First-principles data

We ran GW (G0W0@r2SCAN) on GaBP2 (space group P-4m2) (at 2 GPa) and found that its calculated band-gap energy is 1.32 eV.

When tetragonal Ca1 Cu1 Sr2 (space group P4mm, no. 99) (at the lattice parameters of Sr2CaAu) is calculated with r2SCAN+rVV10, the calculated band-gap energy is 0.00 eV.

We ran BEEF-vdW on cubic Mg2Si and found that its calculated band-gap energy is 0.38 eV. In experiments on it, the band gap is 0.77 eV (cubic).

When rhombohedral Ba3 Ni1 O4 (space group R-3c, no. 167) (+2.4% [11-20] uniaxial strain, lateral dimensions fixed) is calculated with GGA-PBEsol, the calculated band-gap energy is 0.57 eV.

We ran HSE on ZnCd3Te4 (space group Amm2) and found that its calculated band-gap energy is 1.58 eV.

We ran HSE03 on orthorhombic Ni2 Pt1 (space group Cmcm, no. 63) and found that its calculated band-gap energy is 0.00 eV.

When La2ZnO4 (space group I4/mmm) is calculated with HSE, the calculated band-gap energy is 2.12 eV.

We ran r²SCAN on cubic Bi12 O20 Sn1 (space group I23, no. 197) ([111] axis strained uniaxially by -1.2%) and found that its calculated band-gap energy is 2.84 eV. In experiments on unstrained Bi12 O20 Sn1 (I23), the band gap is 2.86 eV (powder, 295 K, diffuse reflectance).

We ran HSE on tetragonal Au1 Cl2 Cs3 (space group I4/mmm, no. 139) and found that its calculated band-gap energy is 3.23 eV.

When monoclinic Hf2 S2 Se2 Te2 Zr1 (space group C2/m, no. 12) is calculated with HSE06+D3(BJ), the calculated band-gap energy is 0.00 eV.

When orthorhombic Ag1 H1 S1 (space group Aem2, no. 39) (+1.5% (100) biaxial strain, out-of-plane dimension fixed) is calculated with evGW0@PBEsol, the calculated band-gap energy is 3.33 eV.

When orthorhombic C1 Si3 Sn2 (space group Imm2, no. 44) is calculated with HSE03, the calculated band-gap energy is 0.00 eV.

We ran HSE12s on cubic Ca3 In1 O1 (space group Pm-3m, no. 221) and found that its calculated band-gap energy is 0.00 eV.

When tetragonal ordered Mg0.6Zn0.4Se (space group I-4m2, no. 119) ([110] axis strained uniaxially by +1%) is calculated with HISS, the calculated band-gap energy is 3.41 eV.

When HgMg3O4 (space group P-4m2) is calculated with HSEsol+SOC, the calculated band-gap energy is 1.97 eV.

We ran HSE on AlB2-type HfB2 (+2.25% (10-10) biaxial strain, out-of-plane dimension fixed) and found that its calculated band-gap energy is 0.00 eV. In the lab, unstrained HfB2 (P6/mmm) shows a band gap of 0 eV (a metal, no gap).

When monoclinic P3 Se2 Te1 Y6 (space group C2/m, no. 12) is calculated with r²SCAN, the calculated band-gap energy is 0.00 eV.

We ran LAK on zinc blende CdS ([001] axis strained uniaxially by -0.5%) and found that its calculated band-gap energy is 1.74 eV. When unstrained CdS (sphalerite, F-43m) is measured, the band gap is 2.42 eV (298 K).

When orthorhombic Ag2 As1 F5 O1 (space group Imm2, no. 44) is calculated with evGW0@r2SCAN, the calculated band-gap energy is 5.14 eV.

We ran HSE on monoclinic Ca1 La1 O6 Sb1 Zn1 (space group Cm, no. 8) and found that its calculated band-gap energy is 4.31 eV.

When Ga5N3As2 (space group R3m) is calculated with HSE, the calculated band-gap energy is 0.00 eV.

We ran HSE on InGaAl2P4 (space group Amm2) (-0.5% biaxial strain in the (001) plane) and found that its calculated band-gap energy is 2.11 eV.

When tetragonal ordered AlSb0.5As0.5 (space group P-4m2, no. 115) is calculated with GGA-PBEsol, the calculated band-gap energy is 0.64 eV.

We ran r2SCAN+D3(BJ)-ATM on MgTi5 (space group P-6m2) and found that its calculated band-gap energy is 0.00 eV.